Calculations on MoPBr (space group P-6m2, hexagonal) (at 6 gigapascals) with optB88-vdW yield an electronic DOS in a window of about ±0.2 eV centered on the Fermi energy of 0.881 states/eV per atom.
Calculations on Nd3NiAlS7 (space group P63, hexagonal) with GGA-PBE yield an E_form of -1.9 eV/atom.
Calculations on rock-salt TiN (space group Fm-3m) with AM05 yield an atomic volume of 9 A^3/atom. As measured, TiN (Fm-3m) has a volume of 9.49 Å³/atom (diffraction).
Calculations on ordered AlAs0.875Sb0.125 (space group Pmm2, orthorhombic) with GGA-PBEsol (remark: doubtful) yield a hole eff. mass (directional harmonic avg.) of 0.253 m_e.
Calculations on BiFeTe3 (space group Pm-3m, cubic) with PET-OMat-S (machine-learned potential) yield a lowest optical phonon frequency at Γ (imaginary shown as negative) of -101.8 cm^-1.
With GGA-PBE, we obtain for a sheet of SnMgO2 a valence band maximum below the vacuum level of 5.0 eV.
Calculations on Au5Sn (space group R32, rhombohedral) with vdW-DF2 yield an electronic DOS in a window of about ±0.2 eV centered on the Fermi energy of 0.330 states/eV per atom.
With GGA-PBEsol, we obtain for Ga2Al3P4As (space group R3m, rhombohedral) an E_form of -0.5 eV/atom.
Calculations on L12 ScIr3 with r2SCAN meta-GGA yield an atomic volume of 15 A^3/atom.
With PBE+U, we obtain for Fe3NO4F3 (space group R3, rhombohedral) a magnetization M of 0.0 μ_B/atom.
Calculations on Tl2MnNb6O18 (space group P-3m1, trigonal) with PBE+U yield an E_form of -2.7 eV/atom.
Calculations on LaScB2O6 (space group R-3) (+1.5% uniaxial strain along [11-20]) with r2SCAN meta-GGA (remark: doubtful) yield a hole eff. mass (directional harmonic avg.) of 1.868 m_e.
With MACE-MPA-0 (machine-learned potential), we obtain for InPbO2 (space group P4/mmm, tetragonal) a stiffness matrix element C44 of 24.99 GPa, a ν_H of 0.312, a longitudinal wave speed c_L in a polycrystal of 3.551 km/s, a polycrystalline transverse sound velocity of 1.855 km/s and a Θ_D (elastic) of 240.3 K.
With SevenNet-0 (machine-learned potential), we obtain for Pb2ZrTiO6 (space group P4mm, tetragonal) an atomic volume of 14 A^3/atom.
Calculations on a sheet of MoS2 with PET-OMAD-S (machine-learned potential) yield an in-plane ⟨Y_2D⟩ of 114.4 N/m.
Calculations on Sn2GeSiO8 (space group Pmmm, orthorhombic) (ε_[100] = -1.6%, uniaxial) with GGA-PBE yield an atomic volume of 11 A^3/atom.